At the Boltzmann equation in PET-MAD, on a structure that the potential relaxed and DFT didn't level, AgY3SiSe4S3 [P63] (temperature: 300) shows a mean LTC at 300 K (phonon Boltzmann equation, machine-learned force field) of 1.09 W/(m K), a lattice thermal conductivity (LTC) along the highest-LTC direction, MLFF-based BTE, 300 K of 1.44 W/(m K), a phonon thermal conductivity κ_ph in the direction where it is lowest, from the Boltzmann equation with an ML potential at 300 K of 0.92 W/(m K), a max-to-min anisotropy ratio of the phonon thermal conductivity at 300 K from BTE calculations with a machine-learned force field of 1.57, an average lattice thermal conductivity without isotope scattering at 300 K from the Boltzmann transport equation with a machine-learned interatomic potential of 1.14 W/(m K) and an average phonon linewidth-to-frequency ratio at 300 K from the Boltzmann transport equation with a machine-learned interatomic potential of 2.5 %.
At the Boltzmann equation in PET-MAD, on a structure that the potential relaxed and DFT didn't level, Lu2O2S [P-3m1] (temperature: 300) shows a mean LTC at 300 K (phonon Boltzmann equation, machine-learned force field) of 14.74 W/(m K), a lattice thermal conductivity (LTC) along the highest-LTC direction, MLFF-based BTE, 300 K of 16.94 W/(m K), a phonon thermal conductivity κ_ph in the direction where it is lowest, from the Boltzmann equation with an ML potential at 300 K of 10.34 W/(m K), a max-to-min anisotropy ratio of the phonon thermal conductivity at 300 K from BTE calculations with a machine-learned force field of 1.64, an average lattice thermal conductivity without isotope scattering at 300 K from the Boltzmann transport equation with a machine-learned interatomic potential of 14.81 W/(m K) and an average phonon linewidth-to-frequency ratio at 300 K from the Boltzmann transport equation with a machine-learned interatomic potential of 1.2 %.
At the Boltzmann equation in PET-MAD, on a structure that the potential relaxed and DFT didn't level, N4 Si1 Ti1 Zn2 [I-4] (temperature: 300) shows a mean LTC at 300 K (phonon Boltzmann equation, machine-learned force field) of 34.94 W/(m K), a lattice thermal conductivity (LTC) along the highest-LTC direction, MLFF-based BTE, 300 K of 35.92 W/(m K), a phonon thermal conductivity κ_ph in the direction where it is lowest, from the Boltzmann equation with an ML potential at 300 K of 34.45 W/(m K), a max-to-min anisotropy ratio of the phonon thermal conductivity at 300 K from BTE calculations with a machine-learned force field of 1.04, an average lattice thermal conductivity without isotope scattering at 300 K from the Boltzmann transport equation with a machine-learned interatomic potential of 36.90 W/(m K) and an average phonon linewidth-to-frequency ratio at 300 K from the Boltzmann transport equation with a machine-learned interatomic potential of 0.7 %.
At the Boltzmann equation in PET-MAD, on a structure that the potential relaxed and DFT didn't level, RhIrSe2S [P21/m] (temperature: 300) shows a mean LTC at 300 K (phonon Boltzmann equation, machine-learned force field) of 4.18 W/(m K), a lattice thermal conductivity (LTC) along the highest-LTC direction, MLFF-based BTE, 300 K of 6.32 W/(m K), a phonon thermal conductivity κ_ph in the direction where it is lowest, from the Boltzmann equation with an ML potential at 300 K of 1.97 W/(m K), a max-to-min anisotropy ratio of the phonon thermal conductivity at 300 K from BTE calculations with a machine-learned force field of 3.20, an average lattice thermal conductivity without isotope scattering at 300 K from the Boltzmann transport equation with a machine-learned interatomic potential of 4.22 W/(m K) and an average phonon linewidth-to-frequency ratio at 300 K from the Boltzmann transport equation with a machine-learned interatomic potential of 1.4 %.
At the Boltzmann equation in PET-MAD, on a structure that the potential relaxed and DFT didn't level, O6 Rb1 Te2 Y1 [P2_1/c] (temperature: 300) shows a mean LTC at 300 K (phonon Boltzmann equation, machine-learned force field) of 0.77 W/(m K), a lattice thermal conductivity (LTC) along the highest-LTC direction, MLFF-based BTE, 300 K of 1.01 W/(m K), a phonon thermal conductivity κ_ph in the direction where it is lowest, from the Boltzmann equation with an ML potential at 300 K of 0.63 W/(m K), a max-to-min anisotropy ratio of the phonon thermal conductivity at 300 K from BTE calculations with a machine-learned force field of 1.60, an average lattice thermal conductivity without isotope scattering at 300 K from the Boltzmann transport equation with a machine-learned interatomic potential of 0.77 W/(m K) and an average phonon linewidth-to-frequency ratio at 300 K from the Boltzmann transport equation with a machine-learned interatomic potential of 7.4 %.
According to Boltzmann equation in PET-MAD (on a structure that the potential relaxed and DFT didn't), Ca3 Mg1 Si2 [P2_1/m] (temperature: 300) has a mean LTC at 300 K (phonon Boltzmann equation, machine-learned force field) of 3.00 W/(m K), a lattice thermal conductivity (LTC) along the highest-LTC direction, MLFF-based BTE, 300 K of 3.30 W/(m K), a phonon thermal conductivity κ_ph in the direction where it is lowest, from the Boltzmann equation with an ML potential at 300 K of 2.60 W/(m K), a max-to-min anisotropy ratio of the phonon thermal conductivity at 300 K from BTE calculations with a machine-learned force field of 1.29, an average lattice thermal conductivity without isotope scattering at 300 K from the Boltzmann transport equation with a machine-learned interatomic potential of 3.00 W/(m K) and an average phonon linewidth-to-frequency ratio at 300 K from the Boltzmann transport equation with a machine-learned interatomic potential of 1.7 %.
According to Boltzmann equation in PET-MAD, on a structure that the potential relaxed and DFT didn't, Al1 Na3 P2 [Ibam] (temperature: 300) has a mean LTC at 300 K (phonon Boltzmann equation, machine-learned force field) of 1.50 W/(m K), a lattice thermal conductivity (LTC) along the highest-LTC direction, MLFF-based BTE, 300 K of 1.93 W/(m K), a phonon thermal conductivity κ_ph in the direction where it is lowest, from the Boltzmann equation with an ML potential at 300 K of 1.27 W/(m K), a max-to-min anisotropy ratio of the phonon thermal conductivity at 300 K from BTE calculations with a machine-learned force field of 1.52, an average lattice thermal conductivity without isotope scattering at 300 K from the Boltzmann transport equation with a machine-learned interatomic potential of 1.50 W/(m K) and an average phonon linewidth-to-frequency ratio at 300 K from the Boltzmann transport equation with a machine-learned interatomic potential of 5.1 %.
According to Boltzmann equation in PET-OMat, on a structure that the potential relaxed and DFT didn't, As3 Cu2 Li4 Sm1 [R3m] (temperature: 300) has a mean LTC at 300 K (phonon Boltzmann equation, machine-learned force field) of 2.43 W/(m K), a lattice thermal conductivity (LTC) along the highest-LTC direction, MLFF-based BTE, 300 K of 3.14 W/(m K), a phonon thermal conductivity κ_ph in the direction where it is lowest, from the Boltzmann equation with an ML potential at 300 K of 1.00 W/(m K), a max-to-min anisotropy ratio of the phonon thermal conductivity at 300 K from BTE calculations with a machine-learned force field of 3.14, an average lattice thermal conductivity without isotope scattering at 300 K from the Boltzmann transport equation with a machine-learned interatomic potential of 2.46 W/(m K) and an average phonon linewidth-to-frequency ratio at 300 K from the Boltzmann transport equation with a machine-learned interatomic potential of 3.0 %.
According to Boltzmann equation in PET-MAD, on a structure that the potential relaxed and DFT didn't, B1 O3 Y1 [R-3c] (temperature: 300, grain: 20) has a mean LTC at 300 K (phonon Boltzmann equation, machine-learned force field) of 6.83 W/(m K), a lattice thermal conductivity (LTC) along the highest-LTC direction, MLFF-based BTE, 300 K of 7.17 W/(m K), a phonon thermal conductivity κ_ph in the direction where it is lowest, from the Boltzmann equation with an ML potential at 300 K of 6.66 W/(m K), a max-to-min anisotropy ratio of the phonon thermal conductivity at 300 K from BTE calculations with a machine-learned force field of 1.08, an average lattice thermal conductivity without isotope scattering at 300 K from the Boltzmann transport equation with a machine-learned interatomic potential of 6.90 W/(m K) and an average phonon linewidth-to-frequency ratio at 300 K from the Boltzmann transport equation with a machine-learned interatomic potential of 1.9 %.
At the Boltzmann equation in PET-MAD, on a structure that the potential relaxed and DFT didn't level, Ba3 I2 Se4 Sn1 [Cmc2_1] (temperature: 300) shows a mean LTC at 300 K (phonon Boltzmann equation, machine-learned force field) of 0.49 W/(m K), a lattice thermal conductivity (LTC) along the highest-LTC direction, MLFF-based BTE, 300 K of 0.58 W/(m K), a phonon thermal conductivity κ_ph in the direction where it is lowest, from the Boltzmann equation with an ML potential at 300 K of 0.42 W/(m K), a max-to-min anisotropy ratio of the phonon thermal conductivity at 300 K from BTE calculations with a machine-learned force field of 1.37, an average lattice thermal conductivity without isotope scattering at 300 K from the Boltzmann transport equation with a machine-learned interatomic potential of 0.50 W/(m K) and an average phonon linewidth-to-frequency ratio at 300 K from the Boltzmann transport equation with a machine-learned interatomic potential of 3.9 %.
According to Boltzmann equation in PET-MAD (on a structure that the potential relaxed and DFT didn't), Na2 O4 Tl1 Y1 [P2/m] (temperature: 300) has a mean LTC at 300 K (phonon Boltzmann equation, machine-learned force field) of 4.00 W/(m K), a lattice thermal conductivity (LTC) along the highest-LTC direction, MLFF-based BTE, 300 K of 5.60 W/(m K), a phonon thermal conductivity κ_ph in the direction where it is lowest, from the Boltzmann equation with an ML potential at 300 K of 2.40 W/(m K), a max-to-min anisotropy ratio of the phonon thermal conductivity at 300 K from BTE calculations with a machine-learned force field of 2.31, an average lattice thermal conductivity without isotope scattering at 300 K from the Boltzmann transport equation with a machine-learned interatomic potential of 4.00 W/(m K) and an average phonon linewidth-to-frequency ratio at 300 K from the Boltzmann transport equation with a machine-learned interatomic potential of 4.0 %.
At the Boltzmann equation in PET-MAD, on a structure that the potential relaxed and DFT didn't level, Ag1 Hg3 O4 Rb1 [Cmme] (temperature: 300) shows a mean LTC at 300 K (phonon Boltzmann equation, machine-learned force field) of 0.58 W/(m K), a lattice thermal conductivity (LTC) along the highest-LTC direction, MLFF-based BTE, 300 K of 0.65 W/(m K), a phonon thermal conductivity κ_ph in the direction where it is lowest, from the Boltzmann equation with an ML potential at 300 K of 0.45 W/(m K), a max-to-min anisotropy ratio of the phonon thermal conductivity at 300 K from BTE calculations with a machine-learned force field of 1.46, an average lattice thermal conductivity without isotope scattering at 300 K from the Boltzmann transport equation with a machine-learned interatomic potential of 0.58 W/(m K) and an average phonon linewidth-to-frequency ratio at 300 K from the Boltzmann transport equation with a machine-learned interatomic potential of 6.4 %.
When Al1 O4 Ta1 (C2/m) is measured, the thermal conductivity is 3.9 W/(m K) (polycrystal, 94.5% dense, 298 K, laser flash with DSC heat capacity). At the Boltzmann equation in PET-MAD, on a structure that the potential relaxed and DFT didn't level, Al1 O4 Ta1 [Pbcn] (temperature: 300) shows a mean LTC at 300 K (phonon Boltzmann equation, machine-learned force field) of 10.82 W/(m K), a lattice thermal conductivity (LTC) along the highest-LTC direction, MLFF-based BTE, 300 K of 13.47 W/(m K), a phonon thermal conductivity κ_ph in the direction where it is lowest, from the Boltzmann equation with an ML potential at 300 K of 7.32 W/(m K), a max-to-min anisotropy ratio of the phonon thermal conductivity at 300 K from BTE calculations with a machine-learned force field of 1.84, an average lattice thermal conductivity without isotope scattering at 300 K from the Boltzmann transport equation with a machine-learned interatomic potential of 10.83 W/(m K) and an average phonon linewidth-to-frequency ratio at 300 K from the Boltzmann transport equation with a machine-learned interatomic potential of 1.3 %.
According to Boltzmann equation in PET-OMAD (on a structure that the potential relaxed and DFT didn't), Be2 F8 Zr1 [I-4] (temperature: 300) has a mean LTC at 300 K (phonon Boltzmann equation, machine-learned force field) of 6.30 W/(m K), a lattice thermal conductivity (LTC) along the highest-LTC direction, MLFF-based BTE, 300 K of 7.10 W/(m K), a phonon thermal conductivity κ_ph in the direction where it is lowest, from the Boltzmann equation with an ML potential at 300 K of 4.70 W/(m K), a max-to-min anisotropy ratio of the phonon thermal conductivity at 300 K from BTE calculations with a machine-learned force field of 1.50, an average lattice thermal conductivity without isotope scattering at 300 K from the Boltzmann transport equation with a machine-learned interatomic potential of 6.30 W/(m K) and an average phonon linewidth-to-frequency ratio at 300 K from the Boltzmann transport equation with a machine-learned interatomic potential of 1.9 %.
According to Boltzmann equation in PET-MAD, on a structure that the potential relaxed and DFT didn't, Ga1 K4 Li1 O4 [I222] (temperature: 300) has a mean LTC at 300 K (phonon Boltzmann equation, machine-learned force field) of 1.06 W/(m K), a lattice thermal conductivity (LTC) along the highest-LTC direction, MLFF-based BTE, 300 K of 1.33 W/(m K), a phonon thermal conductivity κ_ph in the direction where it is lowest, from the Boltzmann equation with an ML potential at 300 K of 0.84 W/(m K), a max-to-min anisotropy ratio of the phonon thermal conductivity at 300 K from BTE calculations with a machine-learned force field of 1.59, an average lattice thermal conductivity without isotope scattering at 300 K from the Boltzmann transport equation with a machine-learned interatomic potential of 1.07 W/(m K) and an average phonon linewidth-to-frequency ratio at 300 K from the Boltzmann transport equation with a machine-learned interatomic potential of 7.3 %.
According to Boltzmann equation in PET-MAD, on a structure that the potential relaxed and DFT didn't, LiGaRh4O8 [F-43m] (temperature: 300) has a mean LTC at 300 K (phonon Boltzmann equation, machine-learned force field) of 46.20 W/(m K), a lattice thermal conductivity (LTC) along the highest-LTC direction, MLFF-based BTE, 300 K of 46.20 W/(m K), a phonon thermal conductivity κ_ph in the direction where it is lowest, from the Boltzmann equation with an ML potential at 300 K of 46.2 W/(m K), a max-to-min anisotropy ratio of the phonon thermal conductivity at 300 K from BTE calculations with a machine-learned force field of 1.00, an average lattice thermal conductivity without isotope scattering at 300 K from the Boltzmann transport equation with a machine-learned interatomic potential of 46.46 W/(m K) and an average phonon linewidth-to-frequency ratio at 300 K from the Boltzmann transport equation with a machine-learned interatomic potential of 0.6 %.
According to Boltzmann equation in PET-MAD, on a structure that the potential relaxed and DFT didn't, Ba1 O6 Sb2 [P-31m] (temperature: 300) has a mean LTC at 300 K (phonon Boltzmann equation, machine-learned force field) of 7.74 W/(m K), a lattice thermal conductivity (LTC) along the highest-LTC direction, MLFF-based BTE, 300 K of 9.62 W/(m K), a phonon thermal conductivity κ_ph in the direction where it is lowest, from the Boltzmann equation with an ML potential at 300 K of 3.99 W/(m K), a max-to-min anisotropy ratio of the phonon thermal conductivity at 300 K from BTE calculations with a machine-learned force field of 2.41, an average lattice thermal conductivity without isotope scattering at 300 K from the Boltzmann transport equation with a machine-learned interatomic potential of 7.79 W/(m K) and an average phonon linewidth-to-frequency ratio at 300 K from the Boltzmann transport equation with a machine-learned interatomic potential of 1.0 %.
According to Boltzmann equation in PET-MAD, on a structure that the potential relaxed and DFT didn't, Cl6 K1 Na1 Zn2 [C2/c] (temperature: 300) has a mean LTC at 300 K (phonon Boltzmann equation, machine-learned force field) of 0.68 W/(m K), a lattice thermal conductivity (LTC) along the highest-LTC direction, MLFF-based BTE, 300 K of 0.81 W/(m K), a phonon thermal conductivity κ_ph in the direction where it is lowest, from the Boltzmann equation with an ML potential at 300 K of 0.55 W/(m K), a max-to-min anisotropy ratio of the phonon thermal conductivity at 300 K from BTE calculations with a machine-learned force field of 1.48, an average lattice thermal conductivity without isotope scattering at 300 K from the Boltzmann transport equation with a machine-learned interatomic potential of 0.68 W/(m K) and an average phonon linewidth-to-frequency ratio at 300 K from the Boltzmann transport equation with a machine-learned interatomic potential of 7.4 %.
According to Boltzmann equation in PET-MAD, on a structure that the potential relaxed and DFT didn't, As2 Be2 Ca1 [P-3m1] (temperature: 300) has a mean LTC at 300 K (phonon Boltzmann equation, machine-learned force field) of 23.77 W/(m K), a lattice thermal conductivity (LTC) along the highest-LTC direction, MLFF-based BTE, 300 K of 28.20 W/(m K), a phonon thermal conductivity κ_ph in the direction where it is lowest, from the Boltzmann equation with an ML potential at 300 K of 14.9 W/(m K), a max-to-min anisotropy ratio of the phonon thermal conductivity at 300 K from BTE calculations with a machine-learned force field of 1.89, an average lattice thermal conductivity without isotope scattering at 300 K from the Boltzmann transport equation with a machine-learned interatomic potential of 24.13 W/(m K) and an average phonon linewidth-to-frequency ratio at 300 K from the Boltzmann transport equation with a machine-learned interatomic potential of 0.7 %.
At the Boltzmann equation in PET-OMat, on a structure that the potential relaxed and DFT didn't level, Dy2 O2 Te1 [I4/mmm] (temperature: 300) shows a mean LTC at 300 K (phonon Boltzmann equation, machine-learned force field) of 8.67 W/(m K), a lattice thermal conductivity (LTC) along the highest-LTC direction, MLFF-based BTE, 300 K of 11.61 W/(m K), a phonon thermal conductivity κ_ph in the direction where it is lowest, from the Boltzmann equation with an ML potential at 300 K of 2.79 W/(m K), a max-to-min anisotropy ratio of the phonon thermal conductivity at 300 K from BTE calculations with a machine-learned force field of 4.16, an average lattice thermal conductivity without isotope scattering at 300 K from the Boltzmann transport equation with a machine-learned interatomic potential of 8.80 W/(m K) and an average phonon linewidth-to-frequency ratio at 300 K from the Boltzmann transport equation with a machine-learned interatomic potential of 1.4 %.
According to Boltzmann equation in PET-MAD, on a structure that the potential relaxed and DFT didn't, AgTaB2O6 [R-3] (temperature: 300) has a mean LTC at 300 K (phonon Boltzmann equation, machine-learned force field) of 3.80 W/(m K), a lattice thermal conductivity (LTC) along the highest-LTC direction, MLFF-based BTE, 300 K of 4.69 W/(m K), a phonon thermal conductivity κ_ph in the direction where it is lowest, from the Boltzmann equation with an ML potential at 300 K of 2.02 W/(m K), a max-to-min anisotropy ratio of the phonon thermal conductivity at 300 K from BTE calculations with a machine-learned force field of 2.33, an average lattice thermal conductivity without isotope scattering at 300 K from the Boltzmann transport equation with a machine-learned interatomic potential of 3.83 W/(m K) and an average phonon linewidth-to-frequency ratio at 300 K from the Boltzmann transport equation with a machine-learned interatomic potential of 2.1 %.
According to Boltzmann equation in PET-MAD, on a structure that the potential relaxed and DFT didn't, Al1 O4 W1 [C2/m] (temperature: 300) has a mean LTC at 300 K (phonon Boltzmann equation, machine-learned force field) of 30.32 W/(m K), a lattice thermal conductivity (LTC) along the highest-LTC direction, MLFF-based BTE, 300 K of 40.69 W/(m K), a phonon thermal conductivity κ_ph in the direction where it is lowest, from the Boltzmann equation with an ML potential at 300 K of 18.34 W/(m K), a max-to-min anisotropy ratio of the phonon thermal conductivity at 300 K from BTE calculations with a machine-learned force field of 2.22, an average lattice thermal conductivity without isotope scattering at 300 K from the Boltzmann transport equation with a machine-learned interatomic potential of 30.62 W/(m K) and an average phonon linewidth-to-frequency ratio at 300 K from the Boltzmann transport equation with a machine-learned interatomic potential of 0.9 %.
According to Boltzmann equation in PET-MAD, on a structure that the potential relaxed and DFT didn't, Cu2 S4 Ti1 Zn1 [I-42m] (temperature: 300) has a mean LTC at 300 K (phonon Boltzmann equation, machine-learned force field) of 4.79 W/(m K), a lattice thermal conductivity (LTC) along the highest-LTC direction, MLFF-based BTE, 300 K of 4.83 W/(m K), a phonon thermal conductivity κ_ph in the direction where it is lowest, from the Boltzmann equation with an ML potential at 300 K of 4.72 W/(m K), a max-to-min anisotropy ratio of the phonon thermal conductivity at 300 K from BTE calculations with a machine-learned force field of 1.02, an average lattice thermal conductivity without isotope scattering at 300 K from the Boltzmann transport equation with a machine-learned interatomic potential of 4.84 W/(m K) and an average phonon linewidth-to-frequency ratio at 300 K from the Boltzmann transport equation with a machine-learned interatomic potential of 2.6 %.
According to Boltzmann equation in PET-MAD, on a structure that the potential relaxed and DFT didn't, F6 Ga1 Hg1 Li1 [P-31c] (temperature: 300) has a mean LTC at 300 K (phonon Boltzmann equation, machine-learned force field) of 2.24 W/(m K), a lattice thermal conductivity (LTC) along the highest-LTC direction, MLFF-based BTE, 300 K of 2.30 W/(m K), a phonon thermal conductivity κ_ph in the direction where it is lowest, from the Boltzmann equation with an ML potential at 300 K of 2.21 W/(m K), a max-to-min anisotropy ratio of the phonon thermal conductivity at 300 K from BTE calculations with a machine-learned force field of 1.04, an average lattice thermal conductivity without isotope scattering at 300 K from the Boltzmann transport equation with a machine-learned interatomic potential of 2.24 W/(m K) and an average phonon linewidth-to-frequency ratio at 300 K from the Boltzmann transport equation with a machine-learned interatomic potential of 5.6 %.
According to Boltzmann equation in PET-OMat, on a structure that the potential relaxed and DFT didn't, La1 Lu1 O3 [R3c] (temperature: 300) has a mean LTC at 300 K (phonon Boltzmann equation, machine-learned force field) of 5.90 W/(m K), a lattice thermal conductivity (LTC) along the highest-LTC direction, MLFF-based BTE, 300 K of 6.19 W/(m K), a phonon thermal conductivity κ_ph in the direction where it is lowest, from the Boltzmann equation with an ML potential at 300 K of 5.33 W/(m K), a max-to-min anisotropy ratio of the phonon thermal conductivity at 300 K from BTE calculations with a machine-learned force field of 1.16, an average lattice thermal conductivity without isotope scattering at 300 K from the Boltzmann transport equation with a machine-learned interatomic potential of 5.91 W/(m K) and an average phonon linewidth-to-frequency ratio at 300 K from the Boltzmann transport equation with a machine-learned interatomic potential of 3.1 %.
At the Boltzmann equation in PET-MAD (on a structure that the potential relaxed and DFT didn't) level, N2 Se1 Zr2 [P-3m1] (temperature: 300) shows a mean LTC at 300 K (phonon Boltzmann equation, machine-learned force field) of 12.30 W/(m K), a lattice thermal conductivity (LTC) along the highest-LTC direction, MLFF-based BTE, 300 K of 14.20 W/(m K), a phonon thermal conductivity κ_ph in the direction where it is lowest, from the Boltzmann equation with an ML potential at 300 K of 8.60 W/(m K), a max-to-min anisotropy ratio of the phonon thermal conductivity at 300 K from BTE calculations with a machine-learned force field of 1.65, an average lattice thermal conductivity without isotope scattering at 300 K from the Boltzmann transport equation with a machine-learned interatomic potential of 13.00 W/(m K) and an average phonon linewidth-to-frequency ratio at 300 K from the Boltzmann transport equation with a machine-learned interatomic potential of 1.1 %.
According to Boltzmann equation in PET-MAD (on a structure that the potential relaxed and DFT didn't), Ba1 Be2 N2 [I4/mcm] (temperature: 300) has a mean LTC at 300 K (phonon Boltzmann equation, machine-learned force field) of 13.00 W/(m K), a lattice thermal conductivity (LTC) along the highest-LTC direction, MLFF-based BTE, 300 K of 16.60 W/(m K), a phonon thermal conductivity κ_ph in the direction where it is lowest, from the Boltzmann equation with an ML potential at 300 K of 5.60 W/(m K), a max-to-min anisotropy ratio of the phonon thermal conductivity at 300 K from BTE calculations with a machine-learned force field of 2.95, an average lattice thermal conductivity without isotope scattering at 300 K from the Boltzmann transport equation with a machine-learned interatomic potential of 13.00 W/(m K) and an average phonon linewidth-to-frequency ratio at 300 K from the Boltzmann transport equation with a machine-learned interatomic potential of 1.7 %.
According to Boltzmann equation in PET-MAD (on a structure that the potential relaxed and DFT didn't), Bi2 Ga2 Se5 [P-3m1] (temperature: 300) has a mean LTC at 300 K (phonon Boltzmann equation, machine-learned force field) of 3.50 W/(m K), a lattice thermal conductivity (LTC) along the highest-LTC direction, MLFF-based BTE, 300 K of 5.20 W/(m K), a phonon thermal conductivity κ_ph in the direction where it is lowest, from the Boltzmann equation with an ML potential at 300 K of 0.30 W/(m K), a max-to-min anisotropy ratio of the phonon thermal conductivity at 300 K from BTE calculations with a machine-learned force field of 20.20, an average lattice thermal conductivity without isotope scattering at 300 K from the Boltzmann transport equation with a machine-learned interatomic potential of 3.60 W/(m K) and an average phonon linewidth-to-frequency ratio at 300 K from the Boltzmann transport equation with a machine-learned interatomic potential of 2.5 %.
According to Boltzmann equation in PET-MAD, on a structure that the potential relaxed and DFT didn't, O8 Pt3 Zn2 [R-3m] (temperature: 300) has a mean LTC at 300 K (phonon Boltzmann equation, machine-learned force field) of 23.09 W/(m K), a lattice thermal conductivity (LTC) along the highest-LTC direction, MLFF-based BTE, 300 K of 31.35 W/(m K), a phonon thermal conductivity κ_ph in the direction where it is lowest, from the Boltzmann equation with an ML potential at 300 K of 6.59 W/(m K), a max-to-min anisotropy ratio of the phonon thermal conductivity at 300 K from BTE calculations with a machine-learned force field of 4.76, an average lattice thermal conductivity without isotope scattering at 300 K from the Boltzmann transport equation with a machine-learned interatomic potential of 23.53 W/(m K) and an average phonon linewidth-to-frequency ratio at 300 K from the Boltzmann transport equation with a machine-learned interatomic potential of 1.3 %.
According to Boltzmann equation in PET-MAD (on a structure that the potential relaxed and DFT didn't), A-La2O3 (temperature: 300) has a mean LTC at 300 K (phonon Boltzmann equation, machine-learned force field) of 3.30 W/(m K), a lattice thermal conductivity (LTC) along the highest-LTC direction, MLFF-based BTE, 300 K of 3.50 W/(m K), a phonon thermal conductivity κ_ph in the direction where it is lowest, from the Boltzmann equation with an ML potential at 300 K of 3.00 W/(m K), a max-to-min anisotropy ratio of the phonon thermal conductivity at 300 K from BTE calculations with a machine-learned force field of 1.16, an average lattice thermal conductivity without isotope scattering at 300 K from the Boltzmann transport equation with a machine-learned interatomic potential of 3.30 W/(m K) and an average phonon linewidth-to-frequency ratio at 300 K from the Boltzmann transport equation with a machine-learned interatomic potential of 4.4 %.
According to Boltzmann equation in PET-MAD, on a structure that the potential relaxed and DFT didn't, Fe3 Ru1 Te8 [R-3] (temperature: 300) has a mean LTC at 300 K (phonon Boltzmann equation, machine-learned force field) of 9.81 W/(m K), a lattice thermal conductivity (LTC) along the highest-LTC direction, MLFF-based BTE, 300 K of 9.85 W/(m K), a phonon thermal conductivity κ_ph in the direction where it is lowest, from the Boltzmann equation with an ML potential at 300 K of 9.73 W/(m K), a max-to-min anisotropy ratio of the phonon thermal conductivity at 300 K from BTE calculations with a machine-learned force field of 1.01, an average lattice thermal conductivity without isotope scattering at 300 K from the Boltzmann transport equation with a machine-learned interatomic potential of 10.23 W/(m K) and an average phonon linewidth-to-frequency ratio at 300 K from the Boltzmann transport equation with a machine-learned interatomic potential of 0.6 %.
At the Boltzmann equation in PET-MAD, on a structure that the potential relaxed and DFT didn't level, Sr5Cd2Se7 [C2/m] (temperature: 300) shows a mean LTC at 300 K (phonon Boltzmann equation, machine-learned force field) of 1.18 W/(m K), a lattice thermal conductivity (LTC) along the highest-LTC direction, MLFF-based BTE, 300 K of 1.36 W/(m K), a phonon thermal conductivity κ_ph in the direction where it is lowest, from the Boltzmann equation with an ML potential at 300 K of 1.00 W/(m K), a max-to-min anisotropy ratio of the phonon thermal conductivity at 300 K from BTE calculations with a machine-learned force field of 1.36, an average lattice thermal conductivity without isotope scattering at 300 K from the Boltzmann transport equation with a machine-learned interatomic potential of 1.19 W/(m K) and an average phonon linewidth-to-frequency ratio at 300 K from the Boltzmann transport equation with a machine-learned interatomic potential of 4.7 %.